Computed values

Pt2MgBaO6 [Amm2]; r2SCAN; density: 8.760 g/cm³; mean distance to the nearest neighbour: 2.086 Å; lattice constant a: 7.623 Å; lattice constant b: 3.199 Å; lattice constant c: 10.07 Å; mean distance from the Mg site to its 8 nearest neighbours: 2.428 Å
stannite ZnAg2GeS4; r2SCAN; density: 4.666 g/cm³; mean distance to the nearest neighbour: 2.330 Å; lattice constant a: 5.321 Å; lattice constant c: 12.12 Å; mean distance from the Ag site to its 4 nearest neighbours: 2.542 Å; vs experimental value: a = 5.746, c = 10.332 Å (Cu2FeSnS4 type, powder XRD); ZnAg2GeS4 (tetragonal): density 4.6799 g/cm³ (calculated from X-ray lattice parameters)
Al2Mo3Ti3 [Pmm2]; r2SCAN; density: 6.428 g/cm³; mean distance to the nearest neighbour: 2.543 Å; lattice constant a: 5.009 Å; lattice constant b: 5.051 Å; lattice constant c: 4.956 Å; mean distance from the Ti site to its 14 nearest neighbours: 2.909 Å
InGa2Sb3 [C2221]; r2SCAN; density: 5.559 g/cm³; mean distance to the nearest neighbour: 2.688 Å; lattice constant a: 6.284 Å; lattice constant b: 18.78 Å; lattice constant c: 6.271 Å; mean distance from the Sb site to its 4 nearest neighbours: 2.718 Å
B2 TiCo [Pm-3m], +1% biaxial strain in the (110) plane; r2SCAN; density: 6.569 g/cm³; mean distance to the nearest neighbour: 2.584 Å; shortest distance from Ti to its first shell of neighbours: 2.584 Å; longest distance from Ti to its first shell of neighbours: 2.613 Å; strain normal to the (110) plane: -0.695 %
AlY2Si3 [Imm2]; r2SCAN; density: 4.034 g/cm³; mean distance to the nearest neighbour: 2.563 Å; lattice constant a: 4.107 Å; lattice constant b: 4.146 Å; lattice constant c: 13.97 Å; mean distance from the Y site to its 12 nearest neighbours: 3.132 Å
Ga5N3P2 [R-3m]; r2SCAN; density: 6.215 g/cm³; mean distance to the nearest neighbour: 2.255 Å; lattice constant a: 3.168 Å; lattice constant c: 41.73 Å; mean distance from the Ga site to its first shell of neighbours: 2.251 Å
AlGa3In2Sb6 [P3m1]; r2SCAN; density: 5.339 g/cm³; mean distance to the nearest neighbour: 2.691 Å; lattice constant a: 4.425 Å; lattice constant c: 21.94 Å; mean distance from the Sb site to its 4 nearest neighbours: 2.722 Å
La2Ba2TeS3 [Cm]; r2SCAN; density: 5.202 g/cm³; mean distance to the nearest neighbour: 3.048 Å; lattice constant a: 14.98 Å; lattice constant b: 4.392 Å; lattice constant c: 7.642 Å; β of the conventional cell: 99.79 °
double perovskite ScBa2SbO6; HSE06; density: 6.473 g/cm³; mean distance to the nearest neighbour: 2.184 Å; lattice constant a: 8.200 Å; mean distance from Ba to its 5 nearest neighbours: 2.900 Å; vs experimental value: a = 8.2 Å (powder X-ray diffraction); ScBa2SbO6 (tetragonal): density 6.54 g/cm³
AlAuS2 [P3m1]; HSE06; density: 6.592 g/cm³; mean distance to the nearest neighbour: 2.370 Å; lattice constant a: 3.502 Å; lattice constant c: 6.833 Å; mean distance from the Au site to its 4 nearest neighbours: 2.653 Å
Ag5Sc [P4/mmm]; r2SCAN; density: 8.927 g/cm³; mean distance to the nearest neighbour: 2.863 Å; lattice constant a: 3.433 Å; lattice constant c: 9.223 Å; mean distance from the Sc site to its 12 nearest neighbours: 3.033 Å